{"formula": "monoclinic K₃Ta₂AsS₁₁", "sg": "Cc", "xc": "r2SCAN-L", "E_f [eV per atom]": -1.0}
{"formula": "rock salt KBr", "sg": "Fm-3m", "xc": "r2SCAN+D3", "E_f [eV per atom]": -2.0, "experiment": "formation enthalpy = -393.9 kJ/mol (compiled standard enthalpy)"}
{"formula": "hP12-WB₂", "xc": "r2SCAN0", "E_f [eV per atom]": -0.3}
{"formula": "antiperovskite MgNi₃C", "xc": "LDA", "E_f [eV per atom]": -0.2}
{"formula": "Lu5In3", "sg": "P63/mcm", "xc": "r²SCAN", "E_f [eV per atom]": -0.4}
{"formula": "orthorhombic indium bromide InBr", "sg": "Cmcm", "xc": "r²SCAN", "E_f [eV per atom]": -0.8, "experiment": "formation enthalpy = -175.3 kJ/mol (298.15 K)"}
{"formula": "covellite CuS", "sg": "P6₃/mmc", "xc": "r2SCAN+D4", "E_f [eV per atom]": -0.3, "experiment": "formation enthalpy = -53.1 kJ/mol, or -0.275 eV/atom (298 K)"}
{"formula": "monoclinic lithium nitride LiN₃", "sg": "C2/m", "xc": "rVV10", "E_f [eV per atom]": -0.2, "experiment": "formation enthalpy = 2.6 kcal/mol (298 K)"}
{"formula": "tetragonal Li₂B₄O₇", "sg": "I4₁cd", "xc": "PET-OMATPES (a learned potential that was trained on r2SCAN), at its own relaxed structure and not DFT's", "E_f [eV per atom]": -2.6, "experiment": "formation enthalpy = -3390 kJ/mol (298.15 K, National Bureau of Standards selected thermochemical value)"}
{"formula": "LiF", "sg": "Fm-3m", "xc": "LDA", "E_f [eV per atom]": -3.2, "experiment": "formation enthalpy = -147.45 kcal/mol (single crystal, 298.15 K)"}
{"formula": "CsTbCdSe3", "sg": "Cmcm", "xc": "r2SCAN0", "E_f [eV per atom]": -1.7}
{"formula": "monoclinic potassium lead chloride KPb₂Cl₅", "sg": "P2₁/c", "xc": "vdW-DF3-opt2", "remark": "it relaxed far from the starting structure", "E_f [eV per atom]": -1.6}